DFT results

Measurements on unstrained Y2Si2O7 (P21/m) find a volume of 12.79 Å³/atom (diffraction). Within MACE-MPA-0 (machine-learned potential), y-Y₂Si₂O₇ (-0.5% biaxial strain in the (010) plane) is found to have an atomic volume of 13 Å³/atom. In the lab, PtFe (P4/mmm) shows a volume of 13.80 Å³/atom (diffraction). Within DFT-PBEsol, fct PtFe is found to have an atomic volume of 13 Å³/atom.